Calculated properties

## PbLaScO4 (I4mm)
DFT-HSE06 results
computed smallest direct gap: 2.988 eV

## monoclinic InGaO3 (C2/m), at 8 GPa
HSE06@PBE results
computed smallest direct gap: 3.361 eV
experiment: InGaO3 (β-Ga2O3 type, C2/m) at ambient pressure: band gap 3.3 eV (approximate)

## ScAlO3 perovskite (Pnma)
DFT-HSE06 results
computed smallest direct gap: 6.795 eV

## wurtzite GaAs (P63mc), on the lattice of AlAs
r2SCAN+D3(BJ) results
computed smallest direct gap: 0.908 eV
experiment: unstrained GaAs (zincblende, F-43m): band gap 1.42 eV (297 K, earlier measurement quoted from literature)

## triclinic Li4GeO4 (P-1), on the lattice of Li4SiO4
DFT-PBEsol results
computed smallest direct gap: 4.239 eV

## rhombohedral ordered Na0.5Li0.5TaO3 (R3)
DFT-r2SCAN results
computed smallest direct gap: 5.114 eV

## orthorhombic NaZnHCl2 (Pmmm), at 15 GPa
LDA (VWN) results
computed smallest direct gap: 3.219 eV

## rocksalt NaBr (Fm-3m)
HSE06@PBE results
computed smallest direct gap: 5.302 eV
experiment: band gap 7.5 eV (NaCl structure)

## triclinic Li2BiAsF12 (P-1)
revTPSS results
computed smallest direct gap: 3.007 eV

## trigonal MgAl2SiO6 (P-3m1)
r2SCAN0 results
computed smallest direct gap: 4.356 eV

## w-BN (P63mc), +1.5% biaxial strain in the (10-10) plane, other dimensions held
HSE06+D3(BJ) results
computed smallest direct gap: 9.803 eV
experiment: BN (hexagonal (h-BN), P63/mmc): smallest direct gap 6.4 eV (film, 300 K, photocurrent spectroscopy)

## tetragonal PbTiO3 (P4mm)
DFT-HSE06 results
computed smallest direct gap: 3.552 eV

## orthorhombic ordered Sn0.75Si0.25O2 (Pmmm), -1% biaxial strain in the (010) plane
HSEsol results
computed smallest direct gap: 2.694 eV

## rhombohedral ordered In1.5Al0.5O3 (R3), -0.8% biaxial strain in the (0001) plane
HSE06@PBE results
computed smallest direct gap: 3.217 eV

## Ge2HfTiO6 (P4/mmm)
WC results
computed smallest direct gap: 1.626 eV

## BAs, sheet
PBEsol+D3(BJ) results
computed smallest direct gap: 0.744 eV

## tetragonal Ba2CaWO6 (I4/m), -1.2% biaxial strain in the (110) plane
DFT-PBEsol results
computed smallest direct gap: 2.946 eV
experiment: unstrained Ba2CaWO6 (I4/m): optical gap 3.6 eV (at room temperature, from the onset of optical absorption)

## ordered In0.5Ga0.5Se0.5Te0.5, isolated sheet
WC results
computed smallest direct gap: 0.390 eV

## GeTiO4 (P321), on the lattice of GeSiO4
rev-vdW-DF2 results
computed smallest direct gap: 3.733 eV

## hexagonal HfSiC2 (P63mc), +1.5% uniaxial strain along [11-20]
DFT-PBEsol results
computed smallest direct gap: 1.165 eV

## cubic InCl (Pm-3m)
PW91+SOC results
computed smallest direct gap: 1.160 eV

## AgBaF3 (Pm-3m)
HSE06@PBE results
computed smallest direct gap: 3.891 eV

## rhombohedral CaB2PtO6 (R-3)
DFT-PBE results
computed smallest direct gap: 2.379 eV

## MgGeO3 (R32), +1.6% biaxial strain in the (11-20) plane
DFT-PBE results
computed smallest direct gap: 2.559 eV
experiment: unstrained MgGeO3 (Pbca): optical gap 5.68 eV (polycrystal, 295 K, diffuse reflectance)